{"compound": "OsSe2", "space_group": "Pa-3", "experimental value": "a = 5.93 Å (C2 (pyrite type))", "method": "AM05", "cell parameter a [Å]": 5.928}
{"compound": "Ba2SmInSe5", "space_group": "Cmc21", "experimental value": "a = 4.287, b = 18.805, c = 13.25 Å (153 K, diffraction, on the paper's own axes)", "method": "optB88-vdW", "cell parameter a [Å]": 4.324, "lattice parameter b [Å]": 19.013, "c-axis length [Å]": 13.362}